* Mn2SiO4 (Pc): r²SCAN V/N 13.3 Å^3/atom; vs lab value: Mn2SiO4 (Pnma): volume = 11.62 Å³/atom (diffraction)
* 2H-TaTe<sub>2</sub>: optB86b-vdW V/N 26.4 Å^3/atom; vs lab value: TaTe2 (C2/m): volume = 26.32 Å³/atom (diffraction)
* orthorhombic CsCuMn<sub>2</sub>S<sub>3</sub> (Fmmm): GGA-PBE V/N 24.6 Å^3/atom
* tetragonal RbLiBa<sub>2</sub>SCl<sub>4</sub> (I4/mcm): r²SCAN V/N 29.0 Å^3/atom
* monoclinic Bi<sub>2</sub>MnS<sub>4</sub> (C2/m): r2SCAN+rVV10 V/N 23.3 Å^3/atom
* monoclinic AgAuCl<sub>4</sub> (P2<sub>1</sub>/c): r²SCAN V/N 24.6 Å^3/atom; vs lab value: AgAuCl4 (C2/c): volume = 24.88 Å³/atom (diffraction)
* orthorhombic KNaPd (Pnma): r²SCAN V/N 28.8 Å^3/atom
* hexagonal KCo<sub>2</sub>In<sub>9</sub> (P6/mmm): r²SCAN V/N 23.4 Å^3/atom; vs lab value: volume = 23.63 Å³/atom (293 K, diffraction)